Computed values

## Mg<sub>2</sub>PoTe (I-42d)
HSEsol results
formation energy: -0.88 eV/atom

## FePt3O6 (Cmmm)
r²SCAN+U results
density: 10.85 g/cm³

## Ruddlesden-Popper K<sub>3</sub>Co<sub>2</sub>F<sub>7</sub>
r²SCAN+U results
largest atomic moment: 2.62 μB
magnetisation: 0.00 T
lead of parallel spins over the best other order: -42 meV per magnetic atom

## TlRh<sub>2</sub>SbO<sub>6</sub> (R-3)
HSE06 results
calculated band gap: 3.56 eV

## BiThTe<sub>2</sub> (P-3m1)
r²SCAN+rVV10 results
formation energy: -0.98 eV/atom

## BeGaAsTe (R3m)
HSE06 results
calculated least direct gap: 1.58 eV

## Li<sub>3</sub>Lu<sub>2</sub>Cl<sub>9</sub> (P1), wavelength: 1064
crystal optics for second-harmonic generation (r²SCAN+rVV10's bands, shifted to HSE06's gap) results
birefringence at 1064 nm: 0.009
shortest phase-matched harmonic: 917 nm

## MnCoSi<sub>2</sub> (Pmn2<sub>1</sub>)
PBE results
largest atomic moment: 1.37 μB
magnetisation: 0.00 T
size of the spin polarisation at Fermi level: 0.0 %
lead of parallel spins over the best other order: -3 meV per magnetic atom

## Ac<sub>3</sub>CmBi<sub>4</sub> (I4/mmm)
r2SCAN results
formation energy: -1.19 eV/atom

## Cs<sub>2</sub>LiAcBr<sub>6</sub> (Fm-3m)
r2SCAN results
electronic permittivity: 3.00

## CaFe2PN4 (I-42m)
r2SCAN results
density: 4.54 g/cm³
cohesive energy: 4.88 eV/atom
states at Fermi level: 0.24 per eV per atom

## caesium lead bromide (CsPbBr<sub>3</sub>) (Cmcm)
HSEsol results
formation energy: -1.40 eV/atom

## half-Heusler LiAlSi
r2SCAN results
formation energy: -0.25 eV/atom

## ScMnNi4 (Cmmm)
r2SCAN results
net magnetic moment: 0.80 μB/atom

## Mg<sub>2</sub>BeAs<sub>2</sub> (P-4m2)
HSE06 results
calculated least direct gap: 1.07 eV

## La<sub>2</sub>NBr<sub>3</sub> (Ibam)
HSE06 results
calculated least direct gap: 4.20 eV

## ferric fluoride (FeF<sub>3</sub>) (R-3)
HSE06 results
volume: 16.2 Å³/atom
measured: FeF3 (R-3c): volume 12.98 Å³/atom (diffraction)

## HoTi<sub>2</sub>B<sub>6</sub> (P6/mmm)
PBE results
bulk modulus: 220 GPa

## BeHfO<sub>3</sub> (Pnma)
HSE06 results
calculated least direct gap: 6.54 eV
density: 9.06 g/cm³
energy above competing phases: 268 meV/atom

## VCo<sub>2</sub>IrH (P4<sub>2</sub>/mmc)
r²SCAN with spin-orbit coupling in second variation results
orbital moment of the most magnetic atom in r2SCAN: -0.011 μB

## Cs<sub>3</sub>Ba<sub>2</sub>As<sub>2</sub>I (P4/nmm)
PBE results
density: 3.87 g/cm³
cohesive energy: 2.58 eV/atom

## Na2CaSbH (P4/mmm)
r2SCAN results
electronic permittivity by r2SCAN: 7.04

## NaPd<sub>3</sub>B (P6/mmm)
r2SCAN results
volume: 14.7 Å³/atom

## Pt<sub>5</sub>P<sub>2</sub> (C2/c), no spin
PBE results
formation energy: -0.32 eV/atom